Simulation summary

Task: estimate the HSE result for monoclinic K2ThCu2S4 [C2/m, No. 12] (+0.5% equibiaxial strain in (100)).
Answer: theoretical band gap 2.00 eV
In the lab, unstrained K2ThCu2S4 (C2/m) shows an optical gap of 2.17 eV (at an unstated temperature, by optical spectroscopy).